Computed values

compound; symmetry; method; result; measured
BaCa2(AsO4)2; #148; HSE06; "calculated minimum vertical gap between the valence and conduction bands 6.15 eV; calculated band-gap energy (incl. SOC) 6.01 eV; theoretical density 4.64 g/cm^3; decomposition energy (negative if stable) 29 meV/atom"; -
Mg6AsPN2; #155; HSE06; "calculated minimum vertical gap between the valence and conduction bands 2.34 eV; calculated band-gap energy (incl. SOC) 2.32 eV"; -
ThMgPN; #129; HSE06; "calculated minimum vertical gap between the valence and conduction bands 2.05 eV; calculated band-gap energy (incl. SOC) 1.78 eV; theoretical density 6.53 g/cm^3; decomposition energy (negative if stable) -30 meV/atom"; -
Na2GaAlO4; #10; r²SCAN; calculated minimum vertical gap between the valence and conduction bands 4.92 eV; -
beryllium telluride; #136; HSE06; calculated minimum vertical gap between the valence and conduction bands 2.93 eV; BeTe (zinc blende, F-43m): smallest direct gap 4.1 eV (300 K, optical reflection)
Ag2CdGeS4; Pmn21; r²SCANh; "calculated minimum vertical gap between the valence and conduction bands 1.74 eV; calculated band-gap energy (incl. SOC) 1.73 eV; theoretical density 4.78 g/cm^3; decomposition energy (negative if stable) -11 meV/atom"; "density 4.8334 g/cm³ (orthorhombic, Pmn2_1, X-ray density); Ag2CdGeS4 (Pna21): optical gap 2.32 eV (at an unstated temperature, by diffuse reflectance spectroscopy); Ag2CdGeS4 (Pna21): band gap 2.32 eV (UV/vis/NIR diffuse reflectance)"
Mg9Sb2AsN3; P4/mmm; HSE06; calculated minimum vertical gap between the valence and conduction bands 1.75 eV; -
marcasite lithium superoxide; -; r²SCAN+rVV10; calculated minimum vertical gap between the valence and conduction bands 0.55 eV; -